DFT results

Crystal  Space group  Functional  Remark  Result  experiment
orthorhombic RhLaLiSi2  F222  MACE-MPA-0 (machine-learned potential)  -  Voigt–Reuss–Hill shear modulus 45.02 GPa; isotropic Young's modulus in the Voigt–Reuss–Hill (VRH) scheme 116.3 GPa; elastic tensor component C11 139.1 GPa; elastic tensor component C12 50.46 GPa; elastic tensor component C13 79.65 GPa; elastic tensor component C33 151.4 GPa  -
monoclinic ordered Hg0.25Zn0.75Se0.75Te0.25  Pm  DFT-PBEsol  -  Voigt–Reuss–Hill shear modulus 22.17 GPa; isotropic Young's modulus in the Voigt–Reuss–Hill (VRH) scheme 58.81 GPa; Poisson's ratio (Hill) 0.326  -
triclinic ordered Sr1.25Ca0.75Ni  P1  PET-OMat-S (machine-learned potential)  -  Voigt–Reuss–Hill shear modulus 10.67 GPa; isotropic Young's modulus in the Voigt–Reuss–Hill (VRH) scheme 26.49 GPa; highest zone-center phonon frequency of the computed cell 206.2 1/cm; E_mix (ref. Ca2Ni and Sr2Ni, both C2/m) 5.712 meV/atom; Poisson's ratio (Hill) 0.241; longitudinal wave speed cL in a polycrystal 3.063 km s⁻¹  -
tetragonal europium hydride chloride  P4/nmm  DFT-PBEsol  -  Voigt–Reuss–Hill shear modulus 29.91 GPa; isotropic Young's modulus in the Voigt–Reuss–Hill (VRH) scheme 74.39 GPa; elastic tensor component C11 89.75 GPa; elastic tensor component C12 28.50 GPa; elastic tensor component C13 33.50 GPa; elastic tensor component C33 67.55 GPa  -
hexagonal AlZnV4C2  P-6m2  PET-OMat-S (machine-learned potential)  -  Voigt–Reuss–Hill shear modulus 106.5 GPa; isotropic Young's modulus in the Voigt–Reuss–Hill (VRH) scheme 259.8 GPa; elastic tensor component C11 298.3 GPa; elastic tensor component C12 84.62 GPa; elastic tensor component C13 90.05 GPa; elastic tensor component C33 267.0 GPa  -
Ta6PdPt  Pm-3  MACE-MPA-0 (machine-learned potential)  -  Voigt–Reuss–Hill shear modulus 89.30 GPa; isotropic Young's modulus in the Voigt–Reuss–Hill (VRH) scheme 240.2 GPa; highest zone-center phonon frequency of the computed cell 137.3 1/cm; E_mix (ref. Ta3Pt and Ta3Pd, both Pm-3n) -4.105 meV/atom; Poisson's ratio (Hill) 0.345; longitudinal wave speed cL in a polycrystal 4.726 km s⁻¹  -
orthorhombic ScSbO4  Cmmm  DFT-PBEsol  -  Voigt–Reuss–Hill shear modulus 92.74 GPa; isotropic Young's modulus in the Voigt–Reuss–Hill (VRH) scheme 238.1 GPa; Poisson's ratio (Hill) 0.284; longitudinal wave speed cL in a polycrystal 7.556 km s⁻¹; vt (polycrystal) 4.151 km s⁻¹; ΘD (elastic) 604.0 K  -
monoclinic Zn9CaSr2  C2/m  SevenNet-l3i5 (machine-learned potential)  -  Voigt–Reuss–Hill shear modulus 5.63 GPa; isotropic Young's modulus in the Voigt–Reuss–Hill (VRH) scheme 16.22 GPa; Poisson's ratio (Hill) 0.442; longitudinal wave speed cL in a polycrystal 3.148 km s⁻¹; vt (polycrystal) 1.017 km s⁻¹; ΘD (elastic) 126.0 K  -
monoclinic BiScS2  C2/c  PET-OMAD-S (machine-learned potential)  -  Voigt–Reuss–Hill shear modulus 20.00 GPa; isotropic Young's modulus in the Voigt–Reuss–Hill (VRH) scheme 54.27 GPa; Poisson's ratio (Hill) 0.356; longitudinal wave speed cL in a polycrystal 4.024 km s⁻¹; vt (polycrystal) 1.900 km s⁻¹; ΘD (elastic) 221.2 K  -
monoclinic Zn3STeSe  Cc  PET-MAD-S 1.6 (machine-learned potential)  -  Voigt–Reuss–Hill shear modulus 28.82 GPa; isotropic Young's modulus in the Voigt–Reuss–Hill (VRH) scheme 74.33 GPa; highest zone-center phonon frequency of the computed cell 292.5 1/cm; E_mix (ref. Zn3SSe2 and Zn3STe2, both Cc) 8.708 meV/atom; Poisson's ratio (Hill) 0.290; longitudinal wave speed cL in a polycrystal 4.349 km s⁻¹  -
cubic AlPtCoMn  F-43m  SevenNet-0 (machine-learned potential)  -  Voigt–Reuss–Hill shear modulus 17.97 GPa; isotropic Young's modulus in the Voigt–Reuss–Hill (VRH) scheme 52.18 GPa; elastic tensor component C11 183.0 GPa; elastic tensor component C12 181.3 GPa; elastic tensor component C44 55.99 GPa; Poisson's ratio (Hill) 0.452  -
Ba2SrCd6N6  P-31m  PET-MAD-S 1.6 (machine-learned potential)  -  Voigt–Reuss–Hill shear modulus 50.03 GPa; isotropic Young's modulus in the Voigt–Reuss–Hill (VRH) scheme 126.9 GPa; highest zone-center phonon frequency of the computed cell 426.8 1/cm; E_mix (ref. SrCd2N2 and BaCd2N2, both P-3m1) 9.210 meV/atom; Poisson's ratio (Hill) 0.268; longitudinal wave speed cL in a polycrystal 4.725 km s⁻¹  -
orthorhombic Co5MoTi6  Immm  EAM (force field)  -  Voigt–Reuss–Hill shear modulus 34.25 GPa; isotropic Young's modulus in the Voigt–Reuss–Hill (VRH) scheme 94.29 GPa; Poisson's ratio (Hill) 0.377; longitudinal wave speed cL in a polycrystal 5.215 km s⁻¹; vt (polycrystal) 2.320 km s⁻¹; ΘD (elastic) 317.9 K  -
GaSI  Pmn21  PET-OMat-S+D3(BJ) (machine-learned potential)  -  Voigt–Reuss–Hill shear modulus 12.28 GPa; isotropic Young's modulus in the Voigt–Reuss–Hill (VRH) scheme 29.73 GPa; Poisson's ratio (Hill) 0.211  -
triclinic Zn3Mg3S5Se  P1  MACE-MPA-0 (machine-learned potential)  -  Voigt–Reuss–Hill shear modulus 24.07 GPa; isotropic Young's modulus in the Voigt–Reuss–Hill (VRH) scheme 63.73 GPa; highest zone-center phonon frequency of the computed cell 335.3 1/cm; E_mix (ref. Zn6S5Se and Mg6S5Se, both R3) 4.828 meV/atom; Poisson's ratio (Hill) 0.324; longitudinal wave speed cL in a polycrystal 5.403 km s⁻¹  -
orthorhombic ZnLaSi  Cmcm  PET-OMAD-S (machine-learned potential)  -  Voigt–Reuss–Hill shear modulus 49.17 GPa; isotropic Young's modulus in the Voigt–Reuss–Hill (VRH) scheme 122.0 GPa; Poisson's ratio (Hill) 0.241; longitudinal wave speed cL in a polycrystal 4.918 km s⁻¹; vt (polycrystal) 2.874 km s⁻¹; ΘD (elastic) 340.7 K  -
orthorhombic AcLaBa2O4I2  Amm2  DFT (r2SCAN)  -  Voigt–Reuss–Hill shear modulus 18.30 GPa; isotropic Young's modulus in the Voigt–Reuss–Hill (VRH) scheme 46.96 GPa; E_mix (ref. BaAcO2I and BaLaO2I, both I4mm) -0.938 meV/atom; Poisson's ratio (Hill) 0.283; longitudinal wave speed cL in a polycrystal 3.188 km s⁻¹; vt (polycrystal) 1.754 km s⁻¹  -
monoclinic PtTiS3Se  Cm  rVV10  -  Voigt–Reuss–Hill shear modulus 23.24 GPa; isotropic Young's modulus in the Voigt–Reuss–Hill (VRH) scheme 59.06 GPa; Poisson's ratio (Hill) 0.270  -
ZrRhZnIn  F-43m  SevenNet-l3i5 (machine-learned potential)  -  Voigt–Reuss–Hill shear modulus 22.75 GPa; isotropic Young's modulus in the Voigt–Reuss–Hill (VRH) scheme 64.40 GPa; elastic tensor component C11 136.4 GPa; elastic tensor component C12 122.0 GPa; elastic tensor component C44 46.67 GPa; Poisson's ratio (Hill) 0.415  -
triclinic ordered LaAl0.75Ga0.25O3  P-1  hybrid DFT (HSE06)  doubtful: the cell is unstable against strain in DFT  Voigt–Reuss–Hill shear modulus 84.55 GPa; isotropic Young's modulus in the Voigt–Reuss–Hill (VRH) scheme 221.8 GPa; Poisson's ratio (Hill) 0.312; longitudinal wave speed cL in a polycrystal 6.768 km s⁻¹; vt (polycrystal) 3.541 km s⁻¹; ΘD (elastic) 529.3 K  -
tetragonal ordered Hg0.4Zn0.6S0.8Se0.2  I-4m2  Stillinger-Weber (force field)  -  Voigt–Reuss–Hill shear modulus 26.52 GPa; isotropic Young's modulus in the Voigt–Reuss–Hill (VRH) scheme 71.45 GPa; elastic tensor component C11 119.5 GPa; elastic tensor component C12 51.01 GPa; elastic tensor component C13 62.93 GPa; elastic tensor component C33 107.7 GPa  -
monoclinic ordered Ga0.8Al0.2As0.1P0.1Sb0.8  Cm  PET-OMat-S (machine-learned potential)  -  Voigt–Reuss–Hill shear modulus 29.21 GPa; isotropic Young's modulus in the Voigt–Reuss–Hill (VRH) scheme 72.80 GPa; highest zone-center phonon frequency of the computed cell 321.8 1/cm; E_mix (ref. Ga4AlAsSb4 and Ga4AlPSb4, both R3m) -0.578 meV/atom; Poisson's ratio (Hill) 0.246; Vickers hardness (empirical model) 4.410 GPa  -
wurtzite indium(III) antimonide  P63mc  DFT-PBEsol  -  Voigt–Reuss–Hill shear modulus 20.01 GPa; isotropic Young's modulus in the Voigt–Reuss–Hill (VRH) scheme 51.92 GPa; elastic tensor component C11 71.39 GPa; elastic tensor component C12 31.68 GPa; elastic tensor component C13 23.50 GPa; elastic tensor component C33 85.06 GPa  InSb (F-43m): shear modulus 22.1 GPa (isotropic average of measured elastic constants); InSb (zincblende, F-43m): Young's modulus 61.9 GPa (isotropic polycrystal average)
Sr2SbAsO6  C2/m  SevenNet-l3i5 (machine-learned potential)  -  Voigt–Reuss–Hill shear modulus 49.87 GPa; isotropic Young's modulus in the Voigt–Reuss–Hill (VRH) scheme 132.9 GPa; highest zone-center phonon frequency of the computed cell 601.3 1/cm; Poisson's ratio (Hill) 0.333; longitudinal wave speed cL in a polycrystal 5.931 km s⁻¹; vt (polycrystal) 2.971 km s⁻¹  -
orthorhombic Bi3Sc8SbS4  Fmm2  PET-OMAD-S (machine-learned potential)  -  Voigt–Reuss–Hill shear modulus 41.82 GPa; isotropic Young's modulus in the Voigt–Reuss–Hill (VRH) scheme 105.4 GPa; highest zone-center phonon frequency of the computed cell 280.1 1/cm; E_mix (ref. Sc2SbS and Sc2BiS, both Pmmn) 2.058 meV/atom; Poisson's ratio (Hill) 0.260; longitudinal wave speed cL in a polycrystal 4.663 km s⁻¹  -
BaFeO6I  P312  PET-OMat-S+D3(BJ) (machine-learned potential)  not the ground state  Voigt–Reuss–Hill shear modulus 38.04 GPa; isotropic Young's modulus in the Voigt–Reuss–Hill (VRH) scheme 99.44 GPa; elastic tensor component C11 167.8 GPa; elastic tensor component C12 76.80 GPa; elastic tensor component C13 50.60 GPa; elastic tensor component C33 109.4 GPa  -
orthorhombic MoVNbSi2  Cmmm  PET-MAD-S 1.6 (machine-learned potential)  -  Voigt–Reuss–Hill shear modulus 101.7 GPa; isotropic Young's modulus in the Voigt–Reuss–Hill (VRH) scheme 256.2 GPa; highest zone-center phonon frequency of the computed cell 483.2 1/cm; E_mix (ref. Nb2MoSi2 and V2MoSi2, both P4/mbm) 9.170 meV/atom; Poisson's ratio (Hill) 0.260; longitudinal wave speed cL in a polycrystal 6.793 km s⁻¹  -
Cs2SnBr4I2  I4/mmm  PET-OMat-S+D3(BJ) (machine-learned potential)  -  Voigt–Reuss–Hill shear modulus 5.74 GPa; isotropic Young's modulus in the Voigt–Reuss–Hill (VRH) scheme 14.90 GPa; elastic tensor component C11 20.16 GPa; elastic tensor component C12 5.45 GPa; elastic tensor component C13 10.60 GPa; elastic tensor component C33 16.47 GPa  -
rhombohedral Ga3Ag3Mg  R-3  PET-OMat-S (machine-learned potential)  -  Voigt–Reuss–Hill shear modulus 22.56 GPa; isotropic Young's modulus in the Voigt–Reuss–Hill (VRH) scheme 59.79 GPa; elastic tensor component C11 79.41 GPa; elastic tensor component C12 32.36 GPa; elastic tensor component C13 41.33 GPa; elastic tensor component C33 149.6 GPa  -
triclinic Ni4Sr4SbAs3N2  P1  MACE-MPA-0 (machine-learned potential)  -  Voigt–Reuss–Hill shear modulus 19.98 GPa; isotropic Young's modulus in the Voigt–Reuss–Hill (VRH) scheme 52.79 GPa; highest zone-center phonon frequency of the computed cell 660.5 1/cm; E_mix (ref. Sr2Ni2As2N and Sr2Ni2Sb2N, both C2/m) 9.934 meV/atom; Poisson's ratio (Hill) 0.321; longitudinal wave speed cL in a polycrystal 3.638 km s⁻¹  -
monoclinic cesium tetrafluoroarsenate(III)  C2  DFT-PBEsol  -  Voigt–Reuss–Hill shear modulus 3.38 GPa; isotropic Young's modulus in the Voigt–Reuss–Hill (VRH) scheme 9.36 GPa; Poisson's ratio (Hill) 0.385; longitudinal wave speed cL in a polycrystal 2.214 km s⁻¹; vt (polycrystal) 0.958 km s⁻¹  -
Hf4CuAg3Ge8  I-42m  PET-OMAD-S (machine-learned potential)  -  Voigt–Reuss–Hill shear modulus 58.50 GPa; isotropic Young's modulus in the Voigt–Reuss–Hill (VRH) scheme 150.8 GPa; highest zone-center phonon frequency of the computed cell 229.6 1/cm; E_mix (ref. HfCuGe2 and HfAgGe2, both P4/nmm) 12.75 meV/atom; Poisson's ratio (Hill) 0.289; longitudinal wave speed cL in a polycrystal 4.376 km s⁻¹  -